La₂Ce₂Au₃Ga (space group No. 25), SL with (m, n) = (1, 1)
functional: r2SCAN
remark: doubtful: it includes the strain energy of another functional's geometry
formation energy from the elements: -0.77 eV atom⁻¹

C15 ZrMn2 (space group Fd-3m)
functional: RPA@PBEsol
remark: doubtful: it includes the strain energy of another functional's geometry
formation energy from the elements: -0.23 eV atom⁻¹
expt.: ZrMn2 (P63/mmc): formation enthalpy = -74.1 kJ/mol, or -0.256 eV/atom (powder, high-temperature direct synthesis calorimetry)